Q: What does HSE06 give for IrOF4 (C2221)?
A: The HSE06 band gap is 1.92 eV.

Q: What does phonons at Γ and the response to a field (r2SCAN+rVV10) give for Rb4OBr2 (I4/mmm) (temperature: 300, carriers: electrons, doping: 19)?
A: The low-frequency dielectric constant used as input to AMSET is 8.9 and the effective polar-optical-phonon (POP) energy is 18 meV.

Task: estimate the r²SCAN result for Zr2As (I4/mcm).
Answer: enthalpy of formation -0.99 eV atom⁻¹

Q: What does r²SCAN give for sodium hydrogen fluoride (I4/mcm)?
A: The enthalpy of formation is -2.37 eV atom⁻¹.
Experiment gives NaHF2 (R-3m) a formation enthalpy of -920.5 kJ/mol (298.15 K, evaluated thermochemical table).

Q: What does r²SCAN give for CeK2S3 (Cmmm)?
A: The cell volume per atom is 29.9 Å³ per atom.

Q: What does PBE0 give for Cs2PbCdF6 (Fm-3m)?
A: The magnetization M is 0.00 Bohr magnetons per atom.

Task: estimate the r²SCAN result for SnAu2La (P63/mmc).
Answer: computed band gap 0.00 eV

Task: estimate the r2SCAN+rVV10 result for ScSb2S4I (P21/m).
Answer: theoretical density 4.30 g/cm^3, energy relative to competing phases 26 meV/atom and cohesive energy (E_coh) 3.85 eV atom⁻¹

Q: What does r2SCAN+U give for beta-cobalt(II) pyroarsenate (C2/m)?
A: The cell volume per atom is 11.9 Å³ per atom.
Experimentally, Co2As2O7 (P-1) has a volume of 11.81 Å³/atom (295 K, diffraction).

Q: What does r²SCAN give for La3CO2I3 (P-1)?
A: The enthalpy of formation is -2.39 eV atom⁻¹.

Q: What does r2SCAN+rVV10 give for LiSbO2 (C2/c)?
A: The theoretical density is 4.43 g/cm^3, the energy relative to competing phases is 57 meV/atom and the cohesive energy (E_coh) is 4.25 eV atom⁻¹.

Task: estimate the DD-r2SCANH with spin-orbit coupling result for PtBe2S3 (P42/mmc).
Answer: DD-r²SCANH direct–fundamental gap difference E_g,dir − E_g 0.15 eV

Q: What does PBE give for Ir6Zr2B (Fm-3m)?
A: The incompressibility is 272 GPa.

Task: estimate the r2SCANh result for TaLuSr2O6 (Fm-3m).
Answer: cell volume per atom 14.0 Å³ per atom

Task: estimate the r²SCAN result for SnSr2 (Fm-3m).
Answer: theoretical density 3.80 g/cm^3, energy relative to competing phases 16 meV/atom and cohesive energy (E_coh) 3.02 eV atom⁻¹
In the lab, SnSr2 (NiSiTi type, Pnma) shows a density of 4.29 g/cm³ (X-ray diffraction).

Task: estimate the PBE result for Sc2CaTe4 (R-3m).
Answer: magnetization M 0.00 Bohr magnetons per atom

Q: What does PBE give for Na4BCO3 (P-31m)?
A: The enthalpy of formation is -1.28 eV atom⁻¹.

Q: What does r2SCAN+U+rVV10 give for Ca2Mn2AsCl5 (R-3m)?
A: The theoretical density is 2.96 g/cm^3 and the energy relative to competing phases is -38 meV/atom.

Task: estimate the PBE result for rutile TiO2 (P42/mnm).
Answer: shear modulus G 110 GPa and Young's modulus E 279 GPa
When TiO2 (P42/mnm) is measured, the shear modulus is 115 GPa (rutile, isotropic average) and the Young's modulus is 290 GPa (rutile).

Q: What does r2SCAN+U+rVV10 give for RuMnBr5 (C2/m)?
A: The theoretical density is 4.90 g/cm^3 and the energy relative to competing phases is 22 meV/atom.

Q: What does r²SCAN give for CuBaF4 (R-3)?
A: The cell volume per atom is 15.9 Å³ per atom.
Experiment gives CuBaF4 (Cmc21) a volume of 14.46 Å³/atom (diffraction).

Q: What does PBE give for Al4Re3Mo (P4mm)?
A: The magnetization M is 0.00 Bohr magnetons per atom.

Task: estimate the r²SCAN result for TlRa2TaO6 (Fm-3m).
Answer: magnetization M 0.00 Bohr magnetons per atom

Task: estimate the r2SCAN+U result for TiCr2ZnO6 (R3).
Answer: enthalpy of formation -2.50 eV atom⁻¹